We ran HSE06 on delafossite PdCoO₂ (-2% [0001] uniaxial strain) and found that its calculated band gap Eg is 0.00 eV. Experimentally, unstrained PdCoO2 (R-3m) has a band gap of 0 eV (a metal, no gap).